Simulation summary

Crystal; Space group; Case; Functional; Volume [Å³/atom]; expt.
Sr6SnPbNF; F-43m; -; DFT-r2SCAN; 28.6; -
Co2RhNi3Zn6; Immm; -; SevenNet-l3i5 (machine-learned potential); 12.4; -
ordered Mg0.5Cd0.25Zn0.25S; P-42m; -; PET-OMat-S+D3(BJ) (machine-learned potential); 22.2; -
Sr2LuPO6; Fm-3m; starting from the C2/m structure; DFT-r2SCAN; 11.7; -
Li3ClI2; Imm2; under biaxial strain of +0.75% in the (001) plane; DFT-PBEsol; 27.5; -
tetragonal rutile SnO2; -; under biaxial strain of +2.4% in the (110) plane; PET-OMAD-S (machine-learned potential); 12.7; unstrained SnO2 (P42/mnm): volume = 11.97 Å³/atom (diffraction)
rock salt InN; -; -; PBEsol+D3; 12.3; InN (P63mc): volume = 15.39 Å³/atom (diffraction)
BeMgZn2S4; P-42m; -; MS1; 19.1; -